{"formula": "ScTaRu2", "sg": "Fm-3m", "xc": "r²SCAN", "mean atomic volume [Å3/atom]": 15.8}
{"formula": "Zr5Pb3Sn", "sg": "P63/mcm", "xc": "r²SCAN", "mean atomic volume [Å3/atom]": 23.1}
{"formula": "TiTaSe", "sg": "P4/nmm", "xc": "r2SCAN+rVV10", "mean atomic volume [Å3/atom]": 18.5}
{"formula": "TiMnFe4", "sg": "F-43m", "xc": "r²SCAN", "mean atomic volume [Å3/atom]": 12.9}
{"formula": "Mg8Zn7SnSi16As32", "sg": "I-4", "xc": "r2SCANh", "mean atomic volume [Å3/atom]": 22.7}
{"formula": "CuGeAsS", "sg": "Pmn2_1", "xc": "r²SCAN", "mean atomic volume [Å3/atom]": 20.1}
{"formula": "Pb15ZnZr16O48", "sg": "Imm2", "xc": "HSE06", "mean atomic volume [Å3/atom]": 14.5}
{"formula": "Ba2LaAsO6", "sg": "Fm-3m", "xc": "GGA-PBEsol", "mean atomic volume [Å3/atom]": 14.7}
{"formula": "Er2PdAl3", "sg": "P6_3/mmc", "xc": "r²SCAN", "mean atomic volume [Å3/atom]": 19.0}
{"formula": "Sc15In16SbO48", "sg": "R3", "case": "spin polarisation off", "xc": "r2SCANh", "mean atomic volume [Å3/atom]": 12.2}
{"formula": "Ca2BiO2(AsO4)", "sg": "Cmc2_1", "xc": "r²SCAN", "mean atomic volume [Å3/atom]": 14.7, "experiment": "volume = 14.75 Å³/atom (diffraction)"}
{"formula": "ScNbP", "sg": "Pnma", "xc": "LDA", "mean atomic volume [Å3/atom]": 16.2}